First-principles data

When FeSn₂ (iron distannide) [I4/mcm] (no spin) is calculated with DFT (PBEsol), the lattice constant a is 6.299 angstrom, the lattice parameter c is 5.376 angstrom, the volumetric mass density is 9.134 g/cm3 and the average nearest-neighbor distance is 2.700 angstrom. Measurements on FeSn2 (CuAl2 type (C16), I4/mcm) find a = 6.52, c = 5.31 Å. We ran DFT (PBE) on ordered NiSi₀.₇₅Ge₀.₂₅ [Pm] (+1% uniaxial strain along [100]) and found that its lattice constant a is 5.306 angstrom, its lattice constant b is 3.352 angstrom, its lattice parameter c is 5.695 angstrom, its volumetric mass density is 6.420 g/cm3, its average nearest-neighbor distance is 2.308 angstrom and its minimum first-shell distance around Si is 2.286 angstrom. We ran DFT (PBE) on Nb₃B₄ [Immm] (-3% biaxial strain in the (001) plane) and found that its lattice constant a is 3.054 angstrom, its lattice constant b is 3.208 angstrom, its lattice parameter c is 14.38 angstrom, its volumetric mass density is 7.588 g/cm3, its average nearest-neighbor distance is 2.042 angstrom and its minimum first-shell distance around Nb is 2.349 angstrom. Experimentally, Nb3B4 (Immm) has a = 3.137, b = 3.305, c = 14.82 Å (diffraction, on the paper's own axes). Experimentally, unstrained Nb3B4 (Immm) has a density of 7.3 g/cm³. When orthorhombic tridymite (silicon dioxide) [C222₁] is calculated with DFT (PBE), the lattice constant a is 5.042 angstrom, the lattice constant b is 8.898 angstrom, the lattice parameter c is 8.397 angstrom, the volumetric mass density is 2.119 g/cm3, the average nearest-neighbor distance is 1.620 angstrom and the minimum first-shell distance around Si is 1.616 angstrom. When it is measured, a = 5.034, b = 8.755, c = 8.212 Å (diffraction, on the paper's own axes) and the density is 2.26 g/cm³ (α-tridymite, natural mineral). When Ti₅HfCN₅ [Cm] (-0.5% uniaxial strain along [100]) is calculated with DFT (PBE), the lattice constant a is 13.30 angstrom, the lattice constant b is 3.054 angstrom, the lattice parameter c is 6.104 angstrom, the volumetric mass density is 6.872 g/cm3, the average nearest-neighbor distance is 2.107 angstrom and the minimum first-shell distance around Hf is 2.194 angstrom. We ran PBE+U on Cs4Ni3ZnF12 [R-3m] and found that its lattice constant a is 6.188 angstrom and its lattice parameter c is 29.90 angstrom. We ran PBE+D3(BJ) on Mo₂SSe₂Te [P3m1] and found that its lattice constant a is 3.296 angstrom, its lattice parameter c is 12.82 angstrom, its volumetric mass density is 7.015 g/cm3 and its average nearest-neighbor distance is 2.522 angstrom. When Pb₂SnO₃ [P2₁/m] is calculated with rev-vdW-DF2, the lattice constant a is 4.996 angstrom, the lattice constant b is 3.973 angstrom, the lattice parameter c is 11.88 angstrom, the volumetric mass density is 8.183 g/cm3, the average nearest-neighbor distance is 2.265 angstrom and the conventional unit cell angle β is 90.69 degrees. When ordered In₀.₅Ga₀.₅Te [I222] (+2% uniaxial strain along [100]) is calculated with DFT (PBE), the lattice constant a is 7.125 angstrom, the lattice constant b is 8.324 angstrom, the lattice parameter c is 8.422 angstrom, the volumetric mass density is 5.848 g/cm3, the average nearest-neighbor distance is 2.914 angstrom and the minimum first-shell distance around Ga is 2.694 angstrom. We ran DFT (PBEsol) on PdNi [P3̄m1] and found that its lattice constant a is 2.646 angstrom, its lattice parameter c is 8.401 angstrom, its volumetric mass density is 10.77 g/cm3, its average nearest-neighbor distance is 2.499 angstrom, its minimum first-shell distance around Ni is 2.402 angstrom and its largest Ni–ligand distance in the first coordination shell is 2.646 angstrom. When Ni₃PtSi₄ [Pm] is calculated with DFT (PBE), the lattice constant a is 5.257 angstrom, the lattice constant b is 3.444 angstrom, the lattice parameter c is 5.756 angstrom, the volumetric mass density is 7.705 g/cm3, the average nearest-neighbor distance is 2.321 angstrom and the conventional unit cell angle β is 90.23 degrees. When Co₂OS [P6̄m2] (at 2.5 GPa) is calculated with DFT (PBEsol), the lattice constant a is 3.021 angstrom, the lattice parameter c is 5.005 angstrom, the volumetric mass density is 6.965 g/cm3, the average nearest-neighbor distance is 2.144 angstrom, the minimum first-shell distance around S is 2.142 angstrom and the largest S–ligand distance in the first coordination shell is 2.142 angstrom. We ran r2SCAN meta-GGA on Sn3Si5C4Ge4 [P3m1] (at 2.5 GPa) and found that its lattice constant a is 3.624 angstrom, its lattice parameter c is 24.36 angstrom, its volumetric mass density is 5.004 g/cm3, its average nearest-neighbor distance is 2.152 angstrom, its minimum first-shell distance around C is 1.880 angstrom and its largest C–ligand distance in the first coordination shell is 2.214 angstrom. When SnSiO4 [F-43m] (at 0.5 GPa) is calculated with DFT (PBEsol), the lattice constant a is 8.129 angstrom, the volumetric mass density is 2.607 g/cm3, the average nearest-neighbor distance is 1.668 angstrom, the minimum first-shell distance around O is 1.621 angstrom, the largest O–ligand distance in the first coordination shell is 1.621 angstrom and the volumetric strain is -0.450 %. When Ir₂Ni₂SiGe [P3m1] (at 2.5 GPa) is calculated with DFT (PBEsol), the lattice constant a is 4.043 angstrom, the lattice parameter c is 5.298 angstrom, the volumetric mass density is 13.34 g/cm3, the average nearest-neighbor distance is 2.427 angstrom and the mean first-shell distance at the Ir site is 2.647 angstrom. When Cs₂TiF₆ (caesium hexafluorotitanate) [P3̄m1] (-1.5% biaxial strain in the (0001) plane) is calculated with DFT (PBEsol), the lattice constant a is 6.058 angstrom, the lattice parameter c is 5.077 angstrom, the volumetric mass density is 4.401 g/cm3, the average nearest-neighbor distance is 2.142 angstrom, the minimum first-shell distance around Cs is 3.074 angstrom and the largest Cs–ligand distance in the first coordination shell is 3.251 angstrom. In the lab, unstrained Cs2TiF6 (P-3m1) shows a density of 4.1 g/cm³. In the lab, unstrained Cs2TiF6 (hexagonal, P-3m1) shows a = 6.15, c = 4.96 Å (X-ray diffraction). We ran DFT (PBEsol) on MgCd3Te4 [Cm] (+2.4% biaxial strain in the (010) plane) and found that its lattice constant a is 17.32 angstrom, its lattice constant b is 4.467 angstrom, its lattice parameter c is 8.088 angstrom, its volumetric mass density is 5.234 g/cm3, its average nearest-neighbor distance is 2.814 angstrom and its minimum first-shell distance around Cd is 2.817 angstrom. When WTiO4 [Cmmm] (-1% uniaxial strain along [100]) is calculated with DFT (PBE), the lattice constant a is 6.618 angstrom, the lattice constant b is 6.918 angstrom, the lattice parameter c is 2.889 angstrom, the volumetric mass density is 7.423 g/cm3, the average nearest-neighbor distance is 1.984 angstrom and the minimum first-shell distance around Ti is 1.976 angstrom. We ran r2SCAN meta-GGA on Pt₄Pd₃NiSi₈ [Pm] (+1% biaxial strain in the (001) plane) and found that its lattice constant a is 6.055 angstrom, its lattice constant b is 3.554 angstrom, its lattice parameter c is 10.99 angstrom, its volumetric mass density is 9.715 g/cm3, its average nearest-neighbor distance is 2.407 angstrom and its minimum first-shell distance around Ni is 2.348 angstrom. When ordered Sn₀.₂Ge₀.₄Si₀.₄ [R3m] (at 4 GPa) is calculated with DFT (PBE), the lattice constant a is 4.042 angstrom, the lattice parameter c is 49.53 angstrom, the volumetric mass density is 4.552 g/cm3, the average nearest-neighbor distance is 2.422 angstrom, the minimum first-shell distance around Ge is 2.376 angstrom and the largest Ge–ligand distance in the first coordination shell is 2.631 angstrom. We ran DFT (PBEsol) on Ag₅CdSn₂ [Pmm2] (+2% uniaxial strain along [100]) and found that its lattice constant a is 4.838 angstrom, its lattice constant b is 6.020 angstrom, its lattice parameter c is 5.168 angstrom, its volumetric mass density is 9.810 g/cm3, its average nearest-neighbor distance is 2.924 angstrom and its minimum first-shell distance around Cd is 2.901 angstrom. When Pb₃SSe₂ [P3̄m1] is calculated with DFT (PBEsol), the lattice constant a is 4.265 angstrom, the lattice parameter c is 10.46 angstrom, the volumetric mass density is 8.180 g/cm3 and the average nearest-neighbor distance is 3.004 angstrom. When WO₃ (tungsten(VI) oxide) [Cmcm] (+3.6% uniaxial strain along [001]) is calculated with r2SCAN meta-GGA, the lattice constant a is 5.417 angstrom, the lattice constant b is 5.444 angstrom, the lattice parameter c is 7.750 angstrom, the volumetric mass density is 6.739 g/cm3, the average nearest-neighbor distance is 1.835 angstrom and the minimum first-shell distance around W is 1.797 angstrom. Experimentally, unstrained WO3 (P21/c) has a density of 7.16 g/cm³. When LuYAl2O6 [P4/mmm] (at 4 GPa) is calculated with DFT (PBEsol), the lattice constant a is 3.636 angstrom, the lattice parameter c is 7.272 angstrom, the volumetric mass density is 7.147 g/cm3, the average nearest-neighbor distance is 1.965 angstrom, the minimum first-shell distance around O is 1.806 angstrom and the largest O–ligand distance in the first coordination shell is 1.830 angstrom. When HfSn₃S₈ [P4̄m2] (at 1.5 GPa) is calculated with r²SCAN+D3(BJ), the lattice constant a is 4.234 angstrom, the lattice parameter c is 14.56 angstrom, the volumetric mass density is 5.032 g/cm3, the average nearest-neighbor distance is 2.462 angstrom, the minimum first-shell distance around Hf is 2.423 angstrom and the largest Hf–ligand distance in the first coordination shell is 2.423 angstrom. When PbSi5C3Ge3 [P3m1] (at 16 GPa) is calculated with rev-vdW-DF2, the lattice constant a is 2.985 angstrom, the lattice parameter c is 21.55 angstrom, the volumetric mass density is 6.007 g/cm3, the average nearest-neighbor distance is 2.133 angstrom, the minimum first-shell distance around Ge is 2.357 angstrom and the largest Ge–ligand distance in the first coordination shell is 2.580 angstrom. When Al₂CS [R3m] is calculated with DFT (PBE), the lattice constant a is 3.457 angstrom, the lattice parameter c is 18.23 angstrom, the volumetric mass density is 2.588 g/cm3, the average nearest-neighbor distance is 2.044 angstrom, the minimum first-shell distance around S is 2.322 angstrom and the largest S–ligand distance in the first coordination shell is 2.619 angstrom. We ran DFT (PBE) on cubic perovskite lead metastannate (at 6 GPa) and found that its lattice constant a is 4.064 angstrom, its volumetric mass density is 9.247 g/cm3, its average nearest-neighbor distance is 2.201 angstrom, its minimum first-shell distance around Sn is 2.032 angstrom, its largest Sn–ligand distance in the first coordination shell is 2.032 angstrom and its volumetric strain is -3.631 %. Experimentally, PbSnO3 (phase not stated) at ambient pressure has a density of 8.1 g/cm³. When Fe₂Cu₉Bi₂Sb [Amm2] is calculated with DFT (PBE), the lattice constant a is 4.184 angstrom, the lattice constant b is 19.77 angstrom and the lattice parameter c is 5.289 angstrom. When TiPtSe₄ [P2/m] is calculated with PBE+D3(BJ), the lattice constant a is 5.644 angstrom, the lattice constant b is 3.644 angstrom, the lattice parameter c is 6.047 angstrom, the volumetric mass density is 7.465 g/cm3, the average nearest-neighbor distance is 2.539 angstrom and the conventional unit cell angle β is 91.64 degrees. We ran DFT (PBEsol) on TiPtSi4 [Amm2] and found that its lattice constant a is 4.232 angstrom, its lattice constant b is 3.413 angstrom, its lattice parameter c is 11.71 angstrom, its volumetric mass density is 6.974 g/cm3 and its average nearest-neighbor distance is 2.570 angstrom. We ran r2SCAN meta-GGA on stannite-type Cu₂HgSnSe₄ and found that its lattice constant a is 5.868 angstrom, its lattice parameter c is 11.48 angstrom, its volumetric mass density is 6.402 g/cm3, its average nearest-neighbor distance is 2.474 angstrom, its minimum first-shell distance around Hg is 2.688 angstrom and its largest Hg–ligand distance in the first coordination shell is 2.688 angstrom. Experiment gives it a = 5.83 Å and a density of 6.47 g/cm³ (tetragonal, experimental density).